Computed values

monoclinic PbSnSSe (P2/m) (+0.8% (010) biaxial strain) was studied in r2SCAN+rVV10+SOC (remark: doubtful: the gap is so narrow that the bands may be crossed or inverted), where its computed smallest valence-to-conduction band gap at the same k-point equals 0.100 eV.
In the lab, BP (F-43m) shows a smallest direct gap of 4.25 eV (film, photo- and electroreflectance). Within GFN1-xTB (tight binding), rhombohedral BP (R-3m) is found to have a computed smallest valence-to-conduction band gap at the same k-point of 2.478 eV.
Within GGA-PBEsol, tetragonal RbNaZn2P2 (P4mm) is found to have a computed smallest valence-to-conduction band gap at the same k-point of 0.612 eV.
Within HSE06, rhombohedral LuWN3 (R3c) is found to have a computed smallest valence-to-conduction band gap at the same k-point of 2.646 eV.
cubic BaCaAuAs (F-43m) was studied in HSE12s, where its computed smallest valence-to-conduction band gap at the same k-point equals 1.217 eV.
Within HSE06, rhombohedral Cs3TlF4 (R3m) is found to have a computed smallest valence-to-conduction band gap at the same k-point of 5.800 eV.
Within ωB97X, trigonal Sc2Tl2SSe3 (P3m1) is found to have a computed smallest valence-to-conduction band gap at the same k-point of 6.505 eV.
Within SOGGA, monoclinic In2Si2O7 (C2/m) (-2% uniaxial strain parallel to [001]) is found to have a computed smallest valence-to-conduction band gap at the same k-point of 2.849 eV.
Within HISS, rhombohedral Pb2CdSnTe4 (R3m) (+2% uniaxial strain parallel to [0001]) is found to have a computed smallest valence-to-conduction band gap at the same k-point of 1.323 eV, an E_strained − E_unstrained of 0.884 meV atom⁻¹ and a uniaxial stress σ (positive in tension) of 0.437 GPa.
hexagonal SnMoS2Se2 (P-6m2) (lattice parameters set to TiMoS2Se2 values) was studied in LDA (remark: doubtful: the gap is so narrow that the bands may be crossed or inverted), where its computed smallest valence-to-conduction band gap at the same k-point equals 0.972 eV.
orthorhombic CaLu2O4 (Cmcm) was studied in DD-PBE0+SOC, where its computed smallest valence-to-conduction band gap at the same k-point equals 5.727 eV.
Within GGA-PBEsol, tetragonal SrBe2N2 (I4/mcm) is found to have a computed smallest valence-to-conduction band gap at the same k-point of 2.021 eV.